Simulation summary

formula & symmetry & case & method & result & measured \\
\hline
Al₁₀Cu₂NbTaTi₂ & I4/mmm & - & PBEsol+SOC & density of states within about 0.4 eV of the Fermi energy 0.669 states/eV per atom & - \\
Cr₃Rh₄ intermetallic & I4/mmm & +1.5% (001) biaxial strain & v2-sregTM & density of states within about 0.2 eV of the Fermi energy 1.052 states/eV per atom & - \\
Al₅B₂N₈Sc & P3m1 & - & WC & calculated electronic band gap 2.23 eV & - \\
MgIn2O4 & Cmce & - & mBEEF & effective mass of electrons 0.23 mₑ & - \\
magnesium indium hafnium oxide (MgIn₂HfO₆) & R3̄ & - & DFT-PBEsol & frequency of the lowest Γ-point optical mode (negative values denote imaginary frequencies) 123.9 1/cm; ⟨ε∞⟩ 4.394; isotropically averaged refractive index n(λ → ∞) 2.096; birefringence (ne − no) 0.012 & - \\
CoFe intermetallic & C2/m & -1.5% (001) biaxial strain & PET-OMat-S (machine-learned potential) & volume 9.9 Å³ per atom & unstrained CoFe (Pm-3m): volume 11.66 Å³/atom (diffraction) \\
La4SbSe2S & Fmmm & - & DFT-r2SCAN & volume 29.5 Å³ per atom & - \\
HfWSe4 & P2/m & - & DFT (LDA) & density of states within about 0.2 eV of the Fermi energy 0.531 states/eV per atom & - \\
cobalt tin fluoride (CoSnF₆) & R3̄ & - & vdW-DF-cx & magnetic moment per atom 0.38 μB/atom & - \\
GdScCu₄ intermetallic & Pnnm & - & HSE12s & density of states within about 0.4 eV of the Fermi energy 0.533 states/eV per atom; spin polarization P close to the Fermi level 5.38 %; largest on-site spin moment 7.207 μ_B & - \\
C₄H₇BrClNS₂ & Cc & - & DFT-r2SCAN & volume 13.6 Å³ per atom & - \\
CrCo2PdN & P4/mmm & - & DFT-r2SCAN & density of states within about 0.2 eV of the Fermi energy 0.744 states/eV per atom; spin polarization P close to the Fermi level -14.70 %; largest on-site spin moment 2.779 μ_B & - \\
RuMo₄Ni intermetallic & P3m1 & at 7.5 gigapascals & SOGGA & volume 13.9 Å³ per atom & - \\
nickel telluride (Ni₂Te) & P6₃/mmc & - & DFT-PBEsol & B0 135 GPa & - \\
NbMoTi6 & P4/mmm & - & DFT-PBEsol & volume 16.4 Å³ per atom & - \\
VNbO5 & P4/nmm & -0.75% uniaxial strain along [100] & optB88-vdW & hole eff. mass (directional harmonic avg.) 2.297 mₑ; energy relative to the unstrained structure 0.329 meV/atom; σ (uniaxial, tension positive) -1.018 GPa & - \\